DFT results

Crystal, Space group, Case, Theory, Volume [Å³ per atom], measured
B2NP, P3m1, -0.5% uniaxial strain along [1-100], BLYP, 9.1, -
Ca2ZrTiO6, I4/m, -, r2SCAN+rVV10, 12.1, -
TiZr2N3, P-3m1, -, r2SCAN, 11.2, -
ScInO3, P2/m, -, PBEsol, 11.8, -
Al3GaN4, P-43m, -1% biaxial strain in the (001) plane, PBE, 10.8, -
SnGeO4, P21212, -, SevenNet-0 (machine-learned potential), 10.9, -
zinc-blende ZnS, -, -, PET-OMat-S+D3(BJ) (machine-learned potential), 19.5, volume 19.84 Å³/atom (diffraction)
Pb2CdMgO4, Pm, -, PBE, 19.7, -
ZnMgNBr, R3m, at 1.5 GPa, MACE-MPA-0+D3(BJ) (machine-learned potential), 14.2, -
Ga6PAs5, P3m1, -, SevenNet-l3i5 (machine-learned potential), 23.2, -
CrVO4-type PVO4, -, -, r2SCAN, 10.8, volume 10.65 Å³/atom (diffraction)
HgCdTe2, P3m1, -, MACE-MPA-0+D3(BJ) (machine-learned potential), 35.2, -
MoAs, I41md, -0.5% biaxial strain in the (001) plane, PBE, 16.5, -
Nb7Cu6, R-3m, -, PBEsol, 14.7, -
Pb3Si, P63mc, -, PET-OMat-S (machine-learned potential), 36.7, -
Ga2TeS, Fmmm, -, PET-OMat-S (machine-learned potential), 25.9, -
Hg4S2SeTe, P3m1, -3% biaxial strain in the (11-20) plane, PBE, 29.6, -
SnSi4C5, I-4, -, PBE+D3, 11.4, -
delafossite CuInO2, R-3m, -1% biaxial strain in the (0001) plane, PBEsol, 13.5, unstrained CuInO2 (R-3m): volume 13.60 Å³/atom (diffraction)
MoSbS3, P3m1, -, rev-vdW-DF2, 21.0, -
Al2ScYN4, Pmm2, -0.75% biaxial strain in the (100) plane, PET-OMAD-S (machine-learned potential), 10.5, -
PtCs2C2, P-3m1, -, CHGNet 0.3.0+D3(BJ) (machine-learned potential), 28.3, volume 28.71 Å³/atom (diffraction)
Zn2Cs2Sb2SeS5, Cm, -, PET-MAD-S 1.6 (machine-learned potential), 28.9, -
AlInYN3, Imm2, at 16 GPa, PET-OMAD-S (machine-learned potential), 10.9, -
HgCuSBr, Pmma, +1% biaxial strain in the (100) plane, PET-MAD-S 1.6 (machine-learned potential), 24.4, unstrained HgCuSBr (Pmma): volume 23.77 Å³/atom (diffraction)
Ru3LaSiSb, P-6m2, -0.8% uniaxial strain along [1-100], PET-OMAD-S (machine-learned potential), 18.0, -
magnesium iodide, R-3m, +3% biaxial strain in the (0001) plane, PET-OMat-S+D3(BJ) (machine-learned potential), 35.0, "unstrained MgI2 (P-3m1): volume 34.18 Å³/atom (150 K, diffraction)"
TaNbMo2Al12, Pmmm, -2.4% uniaxial strain along [100], r2SCAN, 15.1, -
SiSn, Cm, -, LDA, 26.2, -
BaB2ZrO6, R-3, -1% biaxial strain in the (0001) plane, PBEsol, 12.9, unstrained BaB2ZrO6 (R3c): volume 13.07 Å³/atom (diffraction)
Cr2Rh3NaO8, R3m, -, PBE+U, 11.8, -
Al2GaSb3, P3m1, -, PBEsol, 29.1, -